CoPtCu in Imm2 by r2SCAN meta-GGA (remark: without LO-TO splitting) → highest zone-center phonon 228 cm⁻¹
PbHg3S4 in I-42m by r2SCAN meta-GGA (remark: without LO-TO splitting) → highest zone-center phonon 269 cm⁻¹
MgCd3O4 in P-43m, +1.5% strain along the [110] axis, no transverse cell relaxation by DFT (PBEsol) (remark: without LO-TO splitting) → highest zone-center phonon 480 cm⁻¹
CaMg2PAs in P3m1 by PET-OMAD-S (machine-learned potential) (remark: without LO-TO splitting) → highest zone-center phonon 306 cm⁻¹
SrZn2P2 in P-3m1 by DFT (PBEsol) (remark: without LO-TO splitting) → highest zone-center phonon 298 cm⁻¹; vs lab value: SrZn2P2 (P-3m1): highest zone-centre phonon = 313 cm⁻¹ (film, Raman)
Rh2In2Sn in P-3m1, +3% biaxial strain in the (0001) plane by HSE06 hybrid DFT (remark: without LO-TO splitting) → highest zone-center phonon 203 cm⁻¹
BaMgAsH in P4/nmm by PET-MAD-S 1.6 (machine-learned potential) (remark: without LO-TO splitting) → highest zone-center phonon 825 cm⁻¹
K3Ta2BiO9 in P-3m1 by MACE-MPA-0 (machine-learned potential) (remark: without LO-TO splitting) → highest zone-center phonon 813 cm⁻¹
TiAu4 in I4/m, -0.75% uniaxial strain parallel to [100] by EAM (force field) (remark: without LO-TO splitting) → highest zone-center phonon 189 cm⁻¹
Al3N2P in I-4m2 by HISS (remark: without LO-TO splitting) → highest zone-center phonon 709 cm⁻¹
Pb3Sn2S2Se3 in R3m, -1.5% biaxial strain in the (11-20) plane, other dimensions held by DFT (PBEsol) (remark: without LO-TO splitting) → highest zone-center phonon 228 cm⁻¹
wurtzite indium antimonide, (0001) plane strained biaxially by -1.5% by r2SCAN meta-GGA (remark: without LO-TO splitting) → highest zone-center phonon 182 cm⁻¹; vs lab value: unstrained InSb (zincblende, F-43m): highest zone-centre phonon = 179.6 cm⁻¹ (300 K, polarized micro-Raman)
GaNbO4 in F-43m by SevenNet-0 (machine-learned potential) (remark: without LO-TO splitting) → highest zone-center phonon 981 cm⁻¹
Cd2Zn3STe4 in R3m by DFT (PBEsol) (remark: without LO-TO splitting) → highest zone-center phonon 303 cm⁻¹
Ta3Li2 in I4/mmm by r2SCAN meta-GGA (remark: without LO-TO splitting) → highest zone-center phonon 402 cm⁻¹
CaRuPdIn in F-43m by PET-OMat-S (machine-learned potential) (remark: without LO-TO splitting) → highest zone-center phonon 216 cm⁻¹
Ru2Ga3 in I4/mmm, -0.75% uniaxial strain parallel to [100] by MACE-MPA-0 (machine-learned potential) (remark: without LO-TO splitting) → highest zone-center phonon 212 cm⁻¹
InNiF6 in R-3 by DFT (PBEsol) (remark: doubtful; without LO-TO splitting) → highest zone-center phonon 572 cm⁻¹
Sc2GaN3 in I4/mmm by DFT (PBEsol) (remark: without LO-TO splitting) → highest zone-center phonon 648 cm⁻¹
chalcopyrite zinc silicon nitride by HISS (remark: without LO-TO splitting) → highest zone-center phonon 932 cm⁻¹
Ru2Cu2Zn3Cd in Fmmm, (001) plane strained biaxially by +2% by HSE06 hybrid DFT (remark: without LO-TO splitting) → highest zone-center phonon 271 cm⁻¹
TiNi4Pt in F-43m by EAM (force field) (remark: without LO-TO splitting) → highest zone-center phonon 437 cm⁻¹
NbW2RuN4 in P3m1 by PET-MAD-S 1.6 (machine-learned potential) (remark: without LO-TO splitting) → highest zone-center phonon 624 cm⁻¹
In4P3Bi in Amm2, on the lattice of In4As3Bi by SOGGA (remark: without LO-TO splitting) → highest zone-center phonon 275 cm⁻¹
KNaMg2As2 in P4mm by PBE0 (remark: without LO-TO splitting) → highest zone-center phonon 307 cm⁻¹
magnesite (magnesium carbonate) in R-3c by PET-OMAD-S (machine-learned potential) (remark: without LO-TO splitting) → highest zone-center phonon 1434 cm⁻¹; vs lab value: highest zone-centre phonon = 1446 cm⁻¹ (single crystal, Raman)
Al4AsBi3 in P-43m by DFT (PBEsol) (remark: without LO-TO splitting) → highest zone-center phonon 326 cm⁻¹
rubidium hexafluorotungstate(V) in R-3 by DFT-LDA (remark: without LO-TO splitting) → highest zone-center phonon 698 cm⁻¹
Sc2NbZn in P4/mmm, -3.6% biaxial (100) strain at constant perpendicular cell length by PET-OMat-S (machine-learned potential) (remark: without LO-TO splitting) → highest zone-center phonon 257 cm⁻¹
CB4Cl6O in R3m, P = 1.5 GPa by rVV10 (remark: without LO-TO splitting) → highest zone-center phonon 2118 cm⁻¹
Li2Ga2Se3Te in C2 by r2SCAN meta-GGA (remark: without LO-TO splitting) → highest zone-center phonon 338 cm⁻¹
BN in F-43m, +2.25% shear strain between [110] and [001] by SevenNet-l3i5 (machine-learned potential) (remark: without LO-TO splitting) → highest zone-center phonon 831 cm⁻¹; vs lab value: unstrained BN (zinc blende (cubic), F-43m): highest zone-centre phonon = 1056 cm⁻¹ (Raman scattering)